With AM05, we obtain for BP (P63/mmc) (remark: doubtful: it includes the strain energy of another functional's geometry) a relative energy vs. the wurtzite polymorph of 452.8 meV/atom.
With BLYP, we obtain for Fe2CoPd5 (P4/mmm) a theoretical energy band gap of 0.00 eV.
With revPBE+D3(BJ), we obtain for RbNaPb2F6 (P4/mmm) a theoretical energy band gap of 2.92 eV.
Calculations on CoNiCuSn (P21/m) (+1.5% [001] uniaxial strain) with MACE-MPA-0 (machine-learned potential) yield a volume per atom of 13.4 Å³/atom.
Calculations on GaAlAsSb (R3m) with DFT (PBEsol) yield an electron band mass of 0.07 mₑ.
With PET-OMAD-S+D3(BJ) (machine-learned potential), we obtain for Cd7S4Se3 (R3m) a compression modulus of 61 GPa.
As measured, unstrained V2O5 (layered V2O5 (PDF 41-1426), Pmmn) has a highest zone-centre phonon of 996 cm⁻¹ (powder, operando Raman spectroscopy). Calculations on V2O5 (C2/m) (lattice fixed to that of Ta2O5) with PET-OMat-S (machine-learned potential) (remark: without LO-TO splitting) yield an ω_max(Γ) of 892 1/cm.
Calculations on Pt3PdGeSi3 (Pm) with DFT (PBE) yield a volume per atom of 15.7 Å³/atom.